Calculated properties

Compound; Space group; System; Theory; Calculated band gap [eV]; measured
tetragonal CaTiO3; I4/mcm; +1.6% uniaxial strain along [100]; HSE; 3.75; unstrained CaTiO3 (Pnma): band gap 3.5 eV (powder)
cubic MnUBa2S6; Fm-3m; +1.5% uniaxial strain along [110], other dimensions held; r²SCAN; 0.48; -
KRb2Ag3O6; C2/m; C2/m order with 67% unlike pairs; vdW-DF-cx; 0.69; -
orthorhombic silver aluminum disulfide; Ama2; -; r²SCAN; 0.73; AgAlS2 (chalcopyrite, I-42d): band gap 3.13 eV
tetragonal CuW5; P4/mmm; -; HSE; 0.00; -
kesterite ZnAg2SiS4; -; -3% biaxial strain in the (001) plane; HSE; 2.88; unstrained ZnAg2SiS4 (monoclinic, Pc): band gap 3.28 eV (direct)
monoclinic Zn2PbMgSe2S2; Cm; on the lattice of MgHgZn2Se2S2; GGA-PBEsol; 0.78; -
monoclinic C7H7NO2Se4; P21/c; on the lattice of C7H7NO2S4; revM06; 3.67; -
Ir2Ta; Pnma; -; GGA-PBEsol; 0.00; -
monoclinic Cd7SnSe4Te4; Pm; -; HSE; 0.00; -
trigonal Sn2Cd4SeTe5; P3m1; on the lattice of Pb4Sn2SeTe5; HSE; 0.00; -
trigonal Ga3B3N4P2; P3m1; -; r²SCAN; 0.00; -
IrNi3Ge2Si2; Pm; -1.2% uniaxial strain along [001]; r²SCAN; 0.00; -
hexagonal ZnCdMgTe3; P63mc; -; HSE; 1.89; -
α-cristobalite GeO2; P41212; -2.4% uniaxial strain along [110], other dimensions held; HSE; 5.33; unstrained GeO2 (rutile, P42/mnm): band gap 4.68 eV (10 K, optical absorption)
hcp Ar; P63/mmc; -; HSE06+D3; 10.20; Ar (solid): band gap 14.2 eV (direct)
orthorhombic PdNb5TiTa; Immm; +2.4% uniaxial strain along [100], other dimensions held; BEEF-vdW; 0.00; -
triclinic C7H9NO2S; P1; at 2 GPa; HISS; 5.22; -
WTe2F; R-3m; -; HSE; 0.00; -
tetragonal TiBa2GeO6; P4/mmm; on the lattice of Ba2ZrGeO6; HSE12s; 3.13; -
orthorhombic Sn3HfO8; Cmmm; -; PBE0@PBE; 4.40; -
triclinic CdZnZr4N; P-1; -; HSE; 0.00; -
Ga8P4As3Sb; P3m1; on the lattice of In8P4As3Sb; r²SCAN; 0.00; -
tetragonal Ir4W; I4/m; -; HSE; 0.00; -